DFT results

We ran DFT-r2SCAN on trigonal ordered Hg0.25Cd0.75S0.875Se0.125 [#156] and found that its volume is 26.1 Å³/atom.
We ran r2SCAN+D3(BJ) on monoclinic C2H6Zn [#14] and found that its mean electron mass is 1.07 m_e.
When trigonal U2N2Se [#164] is calculated with PBEsol+SOC (remark: doubtful), the calculated band gap is 0.00 eV.
We ran MACE-MPA-0 (machine-learned potential) on rhombohedral SnMnAgTlI6 [#146] and found that its energy of formation is -0.57 eV/atom.
When Hf4Pt4Zn3Cd [P-1] (+1.2% biaxial strain in the (010) plane) is calculated with MACE-MPA-0 (machine-learned potential), the volume is 17.9 Å³/atom.
When AgGaSO [Pc] (P1 order with 50% unlike pairs) is calculated with DFT-r2SCAN, the mean electron mass is 0.19 m_e.
When monoclinic C2H4P4 [#9] is calculated with HSE06+D3, the calculated band gap is 3.09 eV.
When MgVO3 [Cmcm] (+2.4% biaxial strain in the (100) plane) is calculated with mBJ, the largest spin moment on one atom is 0.925 μB.
We ran DFT-PBEsol on monoclinic SnAg2SbS4 [#10] and found that its energy of formation is -0.26 eV/atom.
When AlB2-type chromium diboride [#191] is calculated with WC, the density of states within about 0.2 eV of the Fermi level is 0.746 states/eV per atom, the mean Fermi velocity is 2.906 10⁵ m/s, the spin polarisation near the Fermi level is 41.71 % and the largest spin moment on one atom is 1.189 μB. As measured, it has an ordered moment of 0.5 μB (for Cr, in a cycloidal order, by neutron scattering, on a very thin sample).
When MoCo3 [I4/mmm] (on the lattice of CrCo3) is calculated with DFT-PBEsol, the net moment is 0.28 μB/atom.
We ran DFT-PBEsol on tetragonal ordered Zr2.5Ti1.5CoAg3 [#107] (external pressure of 10 GPa) and found that its net moment is 0.05 μB/atom.
We ran LMBJ on 4H-germanium carbide (ε = -4.5% along [0001], all other strain components zero) and found that its calculated band gap is 2.56 eV.
When trigonal ordered Hg0.75Zn0.25S0.5Te0.5 [#156] (biaxially strained by -1.2% in the (0001) plane) is calculated with DFT-PBEsol, the volume is 27.8 Å³/atom.
When tetragonal IrBa2O4 [#123] is calculated with DFT-r2SCAN, the energy of formation is -2.14 eV/atom.
We ran SevenNet-l3i5 (machine-learned potential) on tetragonal ordered Zn0.2Hg0.8Se0.4Te0.6 [#119] and found that its lowest optical phonon at the zone centre (negative if imaginary) is 14.12 cm⁻¹.